Simulation summary

[r2SCAN] ordered SnSi1.5Ge0.5C2 (#8), C-site B (B_C) (site 3 of 4), 1 in every 12 substituted: lattice parameter along the a axis = 5.931 Å, lattice constant b = 3.424 Å, length of lattice vector c = 14.54 Å, doped-site bond distance d_avg, averaged over the 4 nearest neighbours = 2.116 Å, relative change in mean atomic volume = 0.946 %
[PBE] ordered Mg0.5Zn0.5O (#26): lattice parameter along the a axis = 3.305 Å, lattice constant b = 5.677 Å, length of lattice vector c = 5.233 Å, mass density = 4.116 g/cm^3, mean nearest-neighbour distance = 1.988 Å, shortest interatomic distance = 1.980 Å
[PBEsol] L12 Ni3Fe: lattice parameter along the a axis = 3.487 Å, mass density = 9.086 g/cm^3, mean nearest-neighbour distance = 2.465 Å, shortest interatomic distance = 2.465 Å; vs observed: a = 3.54 Å (L1_2)
[PBE] TiCs4GeCl12 (#166): lattice parameter along the a axis = 7.496 Å, length of lattice vector c = 36.70 Å
[PBE] Zn2MgS2Se (#156): lattice parameter along the a axis = 3.977 Å, length of lattice vector c = 9.759 Å
[PBE+D3(BJ)] ordered W0.5Mo0.5SeTe (#156): lattice parameter along the a axis = 3.381 Å, length of lattice vector c = 13.19 Å
[PBEsol] R8 silicon (#148), C substitutional (C_Si) (site 2 of 2), 12.5% C doping, -1% biaxial strain in the (0001) plane: lattice parameter along the a axis = 9.275 Å, length of lattice vector c = 4.936 Å, doped-site bond distance d_avg, averaged over the 4 nearest neighbours = 1.960 Å, relative change in mean atomic volume = -12.51 %
[rev-vdW-DF2] WSeTe (#58), Te-site Bi (Bi_Te), 1 in every 8 substituted: lattice parameter along the a axis = 5.898 Å, lattice constant b = 13.86 Å, length of lattice vector c = 3.399 Å, doped-site bond distance d_avg, averaged over the 3 nearest neighbours = 2.882 Å, relative change in mean atomic volume = 0.265 %
[r2SCAN] ordered Sc0.6In0.2Al0.2N (#8): lattice parameter along the a axis = 10.47 Å, lattice constant b = 3.149 Å, length of lattice vector c = 7.684 Å
[PBEsol] ordered Ta0.5Nb0.5C (#187): lattice parameter along the a axis = 3.689 Å, length of lattice vector c = 4.383 Å
[PBEsol] ordered Hg0.5Zn0.5S0.25Te0.75 (#6): lattice parameter along the a axis = 7.471 Å, lattice constant b = 4.319 Å, length of lattice vector c = 7.562 Å
[PBEsol] VTl3Se4 (#217): lattice parameter along the a axis = 7.648 Å
[PBE+D3(BJ)] SnZrS4 (#156), S-site Sb (Sb_S) (site 3 of 4), doped with 25% antimony: lattice parameter along the a axis = 3.601 Å, length of lattice vector c = 12.46 Å, doped-site bond distance d_avg, averaged over the 3 nearest neighbours = 3.059 Å, relative change in mean atomic volume = 4.344 %
[PBEsol] W4Mo (R-3m): lattice parameter along the a axis = 4.453 Å, length of lattice vector c = 13.64 Å
[PBE] titanium dioxide (TiO2) (#62), Ti-site vanadium, 1 in every 8 substituted: lattice parameter along the a axis = 5.934 Å, lattice constant b = 3.746 Å, length of lattice vector c = 9.094 Å, doped-site bond distance d_avg, averaged over the 5 nearest neighbours = 1.875 Å, relative change in mean atomic volume = -1.208 %
[PBEsol] Sc3Y2N5 (#12): lattice parameter along the a axis = 10.87 Å, lattice constant b = 3.268 Å, length of lattice vector c = 8.022 Å, mass density = 5.117 g/cm^3, mean nearest-neighbour distance = 2.263 Å, angle β between the conventional lattice vectors a and c = 119.4 deg
[PBE] Ni5Pt3Si8 (#6): lattice parameter along the a axis = 5.333 Å, lattice constant b = 3.473 Å, length of lattice vector c = 11.63 Å
[PBEsol] cadmium telluride (CdTe), Cd-site Ag (Ag_Cd), 1 in every 16 substituted: lattice parameter along the a axis = 6.477 Å, doped-site bond distance d_avg, averaged over the 4 nearest neighbours = 2.731 Å, relative change in mean atomic volume = -0.930 %
[PBE] ordered Ge0.5Si0.5O2 (#5), O-site P (P_O) (site 2 of 5), 1 in every 24 substituted: lattice parameter along the a axis = 9.197 Å, lattice constant b = 5.088 Å, length of lattice vector c = 9.030 Å, doped-site bond distance d_avg, averaged over the 2 nearest neighbours = 2.292 Å, relative change in mean atomic volume = 2.319 %
[PBEsol] ordered W0.75Mo0.25O3 (#99), O-site N (N_O) (site 5 of 6), doped with 4.17% nitrogen: lattice parameter along the a axis = 5.315 Å, length of lattice vector c = 7.919 Å, average distance from the impurity site to its closest neighbour = 1.709 Å, relative change in mean atomic volume = 0.454 %
[PBE+D3(BJ)] ordered Ta0.5Nb0.5SeTe (#187): lattice parameter along the a axis = 3.510 Å, length of lattice vector c = 13.10 Å
[rev-vdW-DF2] GePBr (#5): lattice parameter along the a axis = 7.678 Å, lattice constant b = 11.77 Å, length of lattice vector c = 4.610 Å, mass density = 3.661 g/cm^3, mean nearest-neighbour distance = 2.376 Å, mean bond length at the Ge site for 2-fold coordination = 2.252 Å
[PBEsol] NiCoZrSi2 (#119): lattice parameter along the a axis = 3.707 Å, length of lattice vector c = 9.674 Å, mass density = 6.619 g/cm^3, mean nearest-neighbour distance = 2.365 Å, shortest interatomic distance = 2.239 Å
[r2SCAN] Rb2PtI6 (Fm-3m): lattice parameter along the a axis = 11.38 Å, mass density = 5.088 g/cm^3, mean nearest-neighbour distance = 2.990 Å, mean bond length at the Rb site for 12-fold coordination = 4.025 Å; vs observed: a = 11.217 Å (diffraction)